First-principles data

Zr5Si3N (P63/mcm), Ge substituting for Si, 1 in 12
functional: r2SCAN meta-GGA
lattice constant a: 7.930 angstrom
c-axis lattice parameter: 5.613 angstrom
mean dopant–neighbour distance over the 13 closest atoms: 3.029 angstrom
volume change per atom: 0.231 %

HfTaC2 (R-3m), W substituting for Ta, 1 in 7
functional: r2SCAN meta-GGA
lattice constant a: 3.201 angstrom
c-axis lattice parameter: 15.75 angstrom
mean dopant–neighbour distance over the 6 closest atoms: 2.234 angstrom
volume change per atom: -0.584 %

Mg2Zn2Al (P4/mbm)
functional: r2SCAN meta-GGA
lattice constant a: 6.603 angstrom
c-axis lattice parameter: 4.146 angstrom
ρ_calc: 3.791 g cm⁻³
average nearest-neighbor distance: 2.618 angstrom
smallest interatomic separation: 2.476 angstrom

SrMnCr2O8 (P-3), V substituting for Cr, 1 in 6
functional: r2SCAN meta-GGA
remark: not the ground state
lattice constant a: 5.444 angstrom
c-axis lattice parameter: 6.806 angstrom
mean dopant–neighbour distance over the 4 closest atoms: 1.703 angstrom
volume change per atom: -0.713 %

Cd4HfSnO8 (P2/m, No. 10)
functional: r2SCAN meta-GGA
lattice constant a: 5.560 angstrom
b lattice parameter: 3.206 angstrom
c-axis lattice parameter: 10.06 angstrom

RbCrS2O8 (P-3, No. 147)
functional: r2SCAN meta-GGA
lattice constant a: 4.801 angstrom
c-axis lattice parameter: 8.371 angstrom
experimental value: a = 4.785, c = 8.368 Å (298 K, neutron powder diffraction)

ZnGa2SiAs4 (I-42m, No. 121)
functional: r2SCAN meta-GGA
lattice constant a: 5.637 angstrom
c-axis lattice parameter: 11.13 angstrom

Sr3Zn3Ga (P-1, No. 2)
functional: DFT (PBEsol)
lattice constant a: 4.598 angstrom
b lattice parameter: 6.026 angstrom
c-axis lattice parameter: 14.80 angstrom
ρ_calc: 4.688 g cm⁻³
average nearest-neighbor distance: 2.849 angstrom
smallest interatomic separation: 2.583 angstrom